When fergusonite gadolinium orthoniobate is calculated with HISS, the computed band gap is 5.92 eV. In the lab, it shows an optical gap of 4.93 eV (from a fit that allows for excitons, at an unstated temperature, by diffuse reflectance, on a powder).
We ran HSE03 on the (010) surface of ZrVS4 (Pc) (6.0 Å film) and found that its computed band gap is 1.61 eV.
When the monoclinic Ga2 S2 Te1 (010) surface (Cc) (10.4 Å thin film) is calculated with HSEsol, the computed band gap is 1.70 eV.
When the rhombohedral Mo2 Ta1 Ti2 (0001) surface (R-3m) (13.9 Å thin film) is calculated with LDA (VWN), the computed band gap is 0.00 eV.
We ran HSE06 on Hf6CuAs2 (P-62m) and found that its computed band gap is 0.00 eV.
When hexagonal C2 Ge1 Hf4 P1 (P-6m2) is calculated with rev-vdW-DF2, the computed band gap is 0.00 eV.
We ran HSE06 on monoclinic Al4 As2 In1 Sb3 (Cm) and found that its computed band gap is 1.45 eV.
When the (110) surface of Ni2AgSi (P4/mmm) (3.9 Å film) is calculated with HSE06, the computed band gap is 0.00 eV.
We ran HSE12s on tetragonal Mo1 O8 Sr2 W1 (I-4m2) and found that its computed band gap is 5.96 eV.
When the monoclinic Fe5 Ga1 (100) surface (C2/m) (10.3 Å thin film) is calculated with PBEsol, the computed band gap is 0.00 eV.
When SrCaSi4 (P-3m1) is calculated with LDA, the computed band gap is 0.00 eV.
We ran r2SCAN+SOC on the tetragonal Cu1 Ir8 (100) surface (I4/mmm) (12.1 Å thin film) and found that its computed band gap is 0.00 eV.
When the (100) surface of AgHg2AlS4 (I-42m) (14.4 Å film) is calculated with HISS, the computed band gap is 2.47 eV.
When the scheelite-type scandium orthovanadate (101) surface (13.2 Å thin film) is calculated with HISS, the computed band gap is 4.93 eV. As measured, bulk ScVO4 (I41/amd) has an optical gap of 3.49 eV (77 K, lowest band of the luminescence excitation spectrum).
We ran HSE06 on the trigonal Rh3 Y2 Zr1 (10-10) surface (P-3m1) (4.1 Å thin film) and found that its computed band gap is 0.00 eV.
We ran HSE06+D3(BJ) on an isolated sheet of orthorhombic dicopper telluride (Cmcm) (1 ML) and found that its computed band gap is 0.00 eV. Experimentally, bulk Cu2Te (phase not stated) has an optical gap of 1.04 eV (optical).